First-principles data

Ag$_{2}$In intermetallic (P6$_{3}$/mmc), P = 2.5 GPa by optB88-vdW -> average volume per atom 19.3 Å3/atom
Mo by PET-OMat-S (machine-learned potential) -> average volume per atom 15.8 Å3/atom; vs observed: volume = 15.57 Å³/atom (diffraction)
tin silicide (SnSi$_{7}$) (R3m) by PBE -> average volume per atom 22.1 Å3/atom
Hg2SeTe (P-4m2) by MACE-MPA-0 (machine-learned potential) -> average volume per atom 34.1 Å3/atom
PbSi$_{2}$C$_{3}$ (Imm2), uniaxially strained by +2.4% along [010] by PBEsol+D3(BJ) -> average volume per atom 12.5 Å3/atom
TiTaRu$_{2}$ intermetallic (P4/mmm) by r2SCAN -> average volume per atom 15.1 Å3/atom
CsCdF2I (Pmmm), -1% biaxial strain in the (001) plane by PBE -> average volume per atom 27.4 Å3/atom
barium copper zirconium oxide (BaCuZrO$_{4}$) (I4mm) by MACE-MPA-0 (machine-learned potential) -> average volume per atom 14.0 Å3/atom
Ge$_{2}$BiSbTeSe$_{4}$ (Cm) by PBE -> average volume per atom 29.5 Å3/atom
Ga$_{2}$NAs (P3m1) by PBEsol -> average volume per atom 16.6 Å3/atom
tungsten niobium molybdenum carbide (WNb$_{3}$Mo$_{2}$C$_{3}$) (P3m1) by PBE -> average volume per atom 13.3 Å3/atom
CoCu2 (Fm-3m) by PBE -> average volume per atom 14.0 Å3/atom
Al$_{2}$PAs (P-4m2), P-4m2-ordered, unlike-pair fraction 22% by PW91 -> average volume per atom 22.1 Å3/atom
InAlPAs (Pmm2) by PBEsol -> average volume per atom 24.0 Å3/atom
bismuth tantalum telluride (BiTaTe$_{4}$) (Pmn2$_{1}$), -1.6% biaxial strain parallel to (001) by CHGNet 0.3.0+D3(BJ) (machine-learned potential) -> average volume per atom 29.4 Å3/atom
LiPO$_{3}$ (R3m) by PBE+D3(BJ) -> average volume per atom 15.6 Å3/atom; vs observed: LiPO3 (P21/c): volume = 11.91 Å³/atom (diffraction)